Computed values

When ordered Ta₁.₅Nb₀.₅S₅ (space group No. 1) is calculated with evGW0@r²SCAN, the calculated energy band gap is 1.06 eV.
We ran PBEsol on the Ca₃MgAg₂ (110) surface (space group No. 123) (10.3 Å thick film) and found that its electronic density of states near the Fermi level (within about 0.2 eV) is 0.817 states/eV per atom.
We ran HISS on the NaCd₂InS₄ (100) surface (space group No. 121) (12.1 Å thick film) and found that its ionization energy is 6.93 eV.
We ran r²SCAN+SOC on a substitutional Cd impurity at the In site (CdIn) (5-fold site) in Sr₃In₇Ga₄ (space group No. 2) (1-in-14 replacement) and found that its electronic density of states near the Fermi level (within about 0.4 eV) is 0.339 states/eV per atom.
We ran r²SCAN+rVV10 on a neutral N vacancy defect (VN) in YTiNO₂ (space group No. 24) (supercell size: 40 atoms, reference: pure elements) and found that its formation energy is 3.51 eV.
We ran PBEsol+DMFT on the (001) surface plane of CrBr₂ (chromium(II) bromide) (space group No. 136) (7.5 Å thick film) and found that its maximum PM-phase persistent d-shell moment is 3.997 μ_B and its max. instantaneous d moment is 4.057 μ_B.
We ran r²SCAN-L on Re substituting for Si in Ti5Si3 (space group P63/mcm) (1 in 12) and found that its electronic density of states near the Fermi level (within about 0.4 eV) is 0.787 states/eV per atom.
We ran SevenNet-0 (machine-learned potential) on a substitutional F impurity at the O site (FO) (site 2 of 3) in Sn₅O₆ (space group No. 14) (1-in-24 replacement) (remark: doubtful: it includes the strain energy of another functional's geometry) and found that its substitution energy is -0.18 eV.
We ran HSE06 on Rh substituting for Mg in wurtzite MgTe (space group P63mc) (1 in 18) and found that its cell parameter a is 4.565 Å, its unit-cell edge length c is 7.431 Å, its avg. dopant–NN distance (4 neighbors) is 2.695 Å and its relative change in volume per atom is -0.709 %.
We ran HSE06 on a substitutional Co impurity at the Ni site (CoNi) (site 1 of 2) in HfMoNi₆ (space group No. 187) (1-in-18 replacement) and found that its electronic density of states near the Fermi level (within about 0.4 eV) is 0.398 states/eV per atom.
When a substitutional Te impurity at the Sn site (TeSn) in Sr₂SnO₄ (strontium orthostannate) (space group No. 138) (1-in-4 replacement) is calculated with HSE06 (remark: doubtful), the calculated largest gap near EF is 1.825 eV. In the lab, undoped Sr2SnO4 (Cmce) shows an optical gap of 4.6 eV (roughly, at an unstated temperature, by optical absorption).
We ran rVV10 on ordered SnS₀.₅Se₁.₅ (space group No. 8) and found that its bulk elastic modulus is 35 GPa.
When a neutral Ba vacancy defect (VBa) in Ba₂Ga₇Sn (space group No. 115) (supercell size: 30 atoms, reference: pure elements) is calculated with MACE-MPA-0 (machine-learned potential), the formation energy is 2.68 eV.
When the RbMgAgTe₂ (100) surface (space group No. 119) (9.0 Å thick film) is calculated with r²SCAN+SOC (remark: doubtful: it includes the strain energy of another functional's geometry), the surface energy γ is 0.35 J/m².
When FeRuZn₆ (space group No. 63) is calculated with r2SCAN (remark: not the ground state), the calculated energy band gap is 0.00 eV.
When In₂GaNSb₂ (space group No. 156) is calculated with MACE-MPA-0 (machine-learned potential), the atomic volume is 26.7 Å³ per atom.